DFT results

crystal, space group, functional, volume [Å³ per atom], observed
tetragonal CsO2, I4/mmm, PET-MAD-S 1.6 (machine-learned potential), 22.8, volume 24.55 Å³/atom (diffraction)
GaS, R-3m, LDA, 20.6, GaS (P63/mmc): volume 21.57 Å³/atom (diffraction)